Calculated properties

zinc hafnium sulfide ZnHfS3 (space group R-3), at 6 GPa
functional: GGA-PBEsol
V/N: 18 Å³ per atom

YB (space group Cmcm)
functional: DFT-LDA
V/N: 17 Å³ per atom

iron(II) pyrophosphate (space group C2/m)
functional: r²SCAN
V/N: 11 Å³ per atom
measured: Fe2P2O7 (P21/c): volume 11.11 Å³/atom (298 K, diffraction)

ordered In0.8Ga0.2P0.6As0.4 (space group Imm2)
functional: GGA-PBEsol
V/N: 25 Å³ per atom

CoPd4In5 intermetallic (space group P4/mmm)
functional: GGA-PBEsol
V/N: 17 Å³ per atom

MgMnRu2 (space group R-3m)
functional: HSE
remark: doubtful
V/N: 14 Å³ per atom

TiRuNi3In3 intermetallic (space group Amm2)
functional: r²SCAN
V/N: 15 Å³ per atom

indium aluminum phosphide In2AlP3 (space group C2/m), +1.5% biaxial strain in the (001) plane
functional: WC
V/N: 20 Å³ per atom